DFT results

Calculations on CdIn7 in Fm-3m with r²SCAN yield a density of 7.373 g/cm³, a mean distance to the nearest neighbour of 3.316 Å, a lattice constant a of 9.380 Å and a mean distance from the Cd site to its 12 nearest neighbours of 3.316 Å.
Calculations on PtAl4Sn in P4/mmm with HSE06 yield a formation energy of -0.46 eV per atom.
With HSE06, we obtain for HfCuF$_{6}$ in P-3, No. 147 a net magnetic moment of 0.12 μB per atom.
Calculations on Be$_{2}$Cd$_{3}$Se$_{4}$Te in Imm2, No. 44 with PBEsol (remark: doubtful) yield a hole mass (harmonic mean over directions) of 0.238 m_e.
Calculations on HfZrPtCo in F-43m, No. 216 with HSE06 yield a net magnetic moment of 0.36 μB per atom.
With r²SCAN+rVV10, we obtain for NiCu$_{6}$ in C2/m, No. 12 (+1.5% uniaxial strain along [010]) a calculated band gap of 0.00 eV.
Calculations on BaGd$_{2}$Se$_{3}$ in C2/m, No. 12 with HSE06 yield a net magnetic moment of 0.00 μB per atom.
With rev-vdW-DF2, we obtain for In$_{3}$GaSe$_{4}$ in P3m1, No. 156 (-2.4% uniaxial strain along [11-20], other dimensions held) a hole mass (harmonic mean over directions) of 0.103 m_e, an energy relative to the unstrained cell of 3.698 meV/atom and a uniaxial stress, positive in tension of -1.699 GPa.
With DD-RSH-CAM, we obtain for K$_{2}$Li$_{2}$HfS$_{4}$ in C2/m, No. 12 (+3.38% shear strain between [010] and [001]) a calculated band gap of 3.22 eV.
Calculations on CsNiF$_{3}$ in Pm-3m, No. 221 with PBE0 yield a largest spin moment on one atom of 1.743 μB. In the lab, CsNiF3 (P63/mmc) shows an ordered moment of 2.26 μB (for Ni, neutron diffraction).
Calculations on BaRhIrSn$_{2}$ in P4/nmm, No. 129 with MS-B86bl yield a volume of 23.2 Å³ per atom.
With optB88-vdW, we obtain for Na4CdAs2 in R-3m (remark: doubtful: the differences between the cells may be largely numerical noise or rounding) a mean electron effective mass of 0.14 electron masses.
Calculations on CrGeAl$_{2}$ in I4/mmm, No. 139 with BEEF-vdW yield a density of states within about 0.4 eV of the Fermi level of 0.560 states/eV per atom and a largest spin moment on one atom of 2.095 μB.
With r²SCAN, we obtain for Ag$_{6}$Cu in R-3, No. 148 an elastic constant C33 of 170.6 GPa, an elastic constant C44 of 24.83 GPa, a Poisson's ratio (Hill average) of 0.381, a longitudinal speed of sound in a polycrystal of 3.784 km/s, a transverse speed of sound in a polycrystal of 1.657 km/s and an elastic Debye temperature of 218.7 K.
With PET-OMat-S (machine-learned potential), we obtain for Co$_{3}$GaVSe$_{8}$ in R3m, No. 160 a shear modulus (Hill average) of 34.16 GPa, a Young's modulus (Hill average) of 86.38 GPa, an elastic constant C11 of 127.1 GPa, an elastic constant C12 of 41.51 GPa, an elastic constant C13 of 27.33 GPa and an elastic constant C33 of 107.3 GPa.
With HSE06, we obtain for Ni2AgAl3 in P3m1 a formation energy of -0.20 eV per atom.